Ta3Ti3Ge2Si [P-62m] / DFT (PBEsol) / K_0 186 GPa
MnP-type platinum monogermanide, ε_biax = +1.5% in the (100) plane / r2SCAN+SOC / average DOS within approximately ±0.2 eV of the Fermi level 0.277 states/eV per atom / strain energy 4.818 meV atom⁻¹ / direction-averaged in-plane stress σ_ip (positive for tension) 2.969 GPa
Al2 Ga1 In2 P5 [I-4m2] / DD-r2SCANH+SOC / computed band gap E_g 2.37 eV
Mo1 Pt4 [I4/m] / HSE06 hybrid DFT / computed band gap E_g 0.00 eV
Al1 Ga1 Sb2 [I-42d] / PET-OMAD-S (machine-learned potential) / arithmetic mean of the Voigt and Reuss shear moduli 28.10 GPa / Hill Young's modulus E_H 70.59 GPa / total-energy difference E − E_P-4m2 -0.19 meV atom⁻¹ / Poisson's ratio (Hill) 0.256 / Vickers hardness H_V from an empirical formula 4.243 GPa / polycrystalline longitudinal sound velocity 4.182 km/s [measured: Al0.5Ga0.5Sb (alloy, F-43m): Knoop hardness 335 kgf/mm² (polycrystal)]
spinel MgV2O4 [Fd-3m] / HSE06 hybrid DFT (remark: not the ground state) / highest spin magnetic moment among all atomic sites 1.867 μB [measured: ordered moment 0.47 μB (for V, the component along c, at a low temperature, by neutron diffraction, on a single crystal)]
Al1 Cu1 Mo1 [Imma] / DFT (PBEsol) / polycrystalline longitudinal sound velocity 6.704 km/s / transverse acoustic velocity v_T in polycrystalline form 3.830 km/s / Debye temperature from elastic wave velocities 534.9 K
A15 V3Ge, -1% strain applied along the [001] axis / DFT (PBEsol) (remark: without LO-TO splitting) / highest-frequency Γ mode without LO–TO splitting 290 cm^-1
Ag2 Cd1 Ge1 Se1 Te3 [Cm], ε = +2% along [100], all other strain components zero / MACE-MPA-0 (machine-learned potential) (remark: without LO-TO splitting) / highest-frequency Γ mode without LO–TO splitting 194 cm^-1
Ga1 Ir1 Rh1 Sc1 [F-43m], lattice fixed to that of ScIrCoGa / BEEF-vdW / frequency of the lowest Γ-point optical mode (negative values denote imaginary frequencies) 175.5 cm^-1
Be1 Cs1 P1 [P63/mmc] / HSE06 hybrid DFT / computed band gap E_g 1.07 eV
LiCaBi [P63mc] / PET-OMAD-S+D3(BJ) (machine-learned potential) / formation energy from the elements -0.64 eV/atom
Al1 B1 In2 Sb4 [Amm2] / DFT (PBEsol) / frequency of the lowest Γ-point optical mode (negative values denote imaginary frequencies) 32.61 cm^-1
Cl6 Cs2 Li1 Tl1 [Fm-3m], ε_biax = +1.5% in the (001) plane / HSE06 hybrid DFT / computed smallest valence-to-conduction band gap at the same k-point 2.822 eV
Ag1 Al1 Zr1 [P-6m2], +0.75% strain applied along the [0001] axis / DFT (PBEsol) (remark: without LO-TO splitting) / highest-frequency Γ mode without LO–TO splitting 315 cm^-1
SnBr2 [C2/m], at 8 GPa / DFT-LDA (remark: without LO-TO splitting) / highest-frequency Γ mode without LO–TO splitting 186 cm^-1
Ba3SnTi2O9 [P-3m1] / rigid-ion Morse (force field) / arithmetic mean of the Voigt and Reuss shear moduli 88.31 GPa / Hill Young's modulus E_H 223.7 GPa / second-order elastic constant C11 296.7 GPa / second-order elastic constant C12 101.3 GPa / second-order elastic constant C13 80.86 GPa / second-order elastic constant C33 317.9 GPa
C5 Nb2 Si2 Ti1 [P3m1], lattice fixed to that of ZrNb2Si2C5 / DFT (PBEsol) (remark: without LO-TO splitting) / highest-frequency Γ mode without LO–TO splitting 722 cm^-1
B3 P2 Sb1 [P-4m2] / PET-MAD-S 1.6 (machine-learned potential) (remark: without LO-TO splitting) / highest-frequency Γ mode without LO–TO splitting 777 cm^-1
Cd1 I4 Zn1 [P2221], lattice fixed to that of ZnCdAt4 / r2SCAN meta-GGA / frequency of the lowest Γ-point optical mode (negative values denote imaginary frequencies) 19.60 cm^-1 / one-third of the trace of the high-frequency dielectric tensor 3.686 / zero-frequency electronic refractive index (directional average) 1.920
S2 Se4 Sn3 [P3m1], -1% strain applied along the [0001] axis / HSE06+D3(BJ) (remark: without LO-TO splitting) / highest-frequency Γ mode without LO–TO splitting 338 cm^-1
Be1 S1 Te1 Zn1 [R3m], +1.6% strain applied along the [0001] axis / DFT-LDA / V/N 20.4 Å^3/atom
W2AlGaS8 [Cm] / DFT (PBEsol) / formation energy from the elements -0.63 eV/atom
TiVRu2N2 [Imm2] / PET-OMAD-S (machine-learned potential) / V/N 11.0 Å^3/atom